Simulation summary

With PBE0+SOC, we obtain for rhombohedral CaB2HfO6 (space group R-3c, no. 167) a theoretical smallest direct gap of 7.768 eV. With LAK, we obtain for monoclinic GeSn4C (space group Cm, no. 8) a density of states within about 0.2 eV of the Fermi level of 0.113 states/eV per atom. Calculations on rhombohedral V3N2 (space group R-3c, no. 167) with HISS+SOC yield a theoretical band gap of 0.00 eV. With CAM-B3LYP, we obtain for tetragonal lithium aluminum selenide (space group I-42d, no. 122) (on the lattice of LiAlS2) a theoretical smallest direct gap of 6.360 eV. When unstrained LiAlSe2 (Pna21) is measured, the band gap is 3.6 eV (powder, optical band gap). Calculations on In2Al5P3As4 (space group R3m) with hybrid DFT (HSE06) yield a theoretical band gap of 1.98 eV. With PET-OMat-S (machine-learned potential), we obtain for cubic SnIrScMg (space group F-43m, no. 216) a shear modulus (Hill average) of 38.02 GPa, a Young's modulus (Hill average) of 102.8 GPa, an elastic constant C11 of 129.2 GPa, an elastic constant C12 of 109.2 GPa, an elastic constant C44 of 84.73 GPa and a Poisson's ratio (Hill average) of 0.352. With mBEEF, we obtain for tetragonal In4CN2O (space group I-42m, no. 121) a theoretical band gap of 0.00 eV. Calculations on monoclinic ordered Ba0.5Sr0.5SnSe2 (space group P2/m, no. 10) with GW (G0W0 from HSE06) yield a theoretical smallest direct gap of 1.828 eV. Calculations on orthorhombic Si2CGe (space group Fmm2, no. 42) (-2.4% uniaxial strain along [001], other dimensions held) with hybrid DFT (HSE06) yield a lowest optical phonon at the zone centre (negative if imaginary) of 156.5 cm⁻¹. With PET-MAD-S 1.6 (machine-learned potential), we obtain for cubic double perovskite barium zinc tungstate a volume of 13.4 Å³/atom. In experiments on Ba2ZnWO6 (Fm-3m), the volume is 13.37 Å³/atom (diffraction). Calculations on cubic InCuNiZr (space group F-43m, no. 216) with PET-OMat-S (machine-learned potential) yield a bulk modulus of 126 GPa. With DFT (r2SCAN), we obtain for FrK2F3 (space group P-3m1) (-1.2% uniaxial strain along [0001]) a lowest optical phonon at the zone centre (negative if imaginary) of 53.71 cm⁻¹, a mean electronic relative permittivity of 2.182, a long-wavelength refractive index (mean over directions) of 1.477 and a birefringence (extraordinary less ordinary index) of -0.031. Calculations on cubic TaAu3Te4 (space group P-43m, no. 215) with SCAN yield an energy of formation of -0.33 eV/atom. With DFT (r2SCAN), we obtain for Sc2WN4 (space group Fddd) a hole mass (harmonic mean over directions) of 0.953 m_e. Calculations on tetragonal AuLa2CaSr (space group P4/mmm, no. 123) with hybrid DFT (HSE06) (remark: without LO-TO splitting) yield a top optical phonon of 201 cm-1. Calculations on orthorhombic ordered Ga0.2Al0.8N (space group Imm2, no. 44) (+1% uniaxial strain along [100], other dimensions held) with hybrid DFT (HSE06) yield a theoretical band gap of 4.45 eV. Calculations on Bi2Te2Se (space group Cm) with PET-OMat-S+D3(BJ) (machine-learned potential) yield an energy of formation of -0.27 eV/atom. As measured, Bi2Te2Se (R-3m) has a formation enthalpy of -112 kJ/mol. With DFT (r2SCAN), we obtain for tetragonal AlInZnS4 (space group I-4, no. 82) (+3% biaxial strain in the (100) plane, other dimensions held) a theoretical band gap of 2.42 eV. With DFT (PBEsol), we obtain for orthorhombic Ga3PtLa2 (space group Imm2, no. 44) (remark: without LO-TO splitting) a top optical phonon of 249 cm-1. With DFT (PBEsol), we obtain for trigonal Ga2Ag2LaSr (space group P-3m1, no. 164) (+2.4% uniaxial strain along [11-20]) a lowest optical phonon at the zone centre (negative if imaginary) of 68.88 cm⁻¹. With DFT (r2SCAN), we obtain for orthorhombic Al3PAsSb (space group C222, no. 21) (-3% uniaxial strain along [010]) a lattice constant a of 5.832 Å, a lattice constant b of 16.80 Å, a lattice constant c of 5.833 Å, a density of 3.587 g/cm³, a mean distance to the nearest neighbour of 2.450 Å and a shortest distance from Sb to its first shell of neighbours of 2.601 Å. With DFT (r2SCAN), we obtain for cubic BiAgCaBa (space group F-43m, no. 216) an energy of formation of -0.69 eV/atom. With MACE-MPA-0 (machine-learned potential), we obtain for TaNb7 (space group P4/mmm) a volume of 18.3 Å³/atom. With AM05, we obtain for orthorhombic ordered Cs0.75Rb0.25Br0.75I0.25 (space group Amm2, no. 38) a theoretical band gap of 4.18 eV. With hybrid DFT (HSE06), we obtain for Co3Pt (space group Pm-3m) (remark: doubtful: the cell isn't fully relaxed) a net moment of 1.60 μB/atom. Calculations on tetragonal PtZrO4 (space group I4_1md, no. 109) with MS-B86bl yield a volume of 12.1 Å³/atom. Calculations on trigonal Zn2OCl2 (space group P-3m1, no. 164) with r²SCAN+D3(BJ) yield a mean electron mass of 0.32 m_e. Calculations on CsNdS2 (space group P63/mmc) (+1.5% biaxial strain in the (0001) plane) with DFT (PBEsol) yield a volume of 30.2 Å³/atom. With r²SCAN+rVV10, we obtain for hexagonal TiSiC2 (space group P6_3mc, no. 186) (on the lattice of HfSiC2) a theoretical smallest direct gap of 1.283 eV. Calculations on monoclinic ordered CdAs0.75P1.25 (space group P2, no. 3) with DFT (LDA) yield an energy of formation of -0.06 eV/atom. With DFT (r2SCAN), we obtain for MnPtO4 (space group I41md) (remark: not the ground state) a lowest optical phonon at the zone centre (negative if imaginary) of -122.6 cm⁻¹. With PET-OMAD-S (machine-learned potential), we obtain for rhombohedral ordered In0.8Ga0.2P0.6Sb0.4 (space group R3m, no. 160) a volume of 27.7 Å³/atom.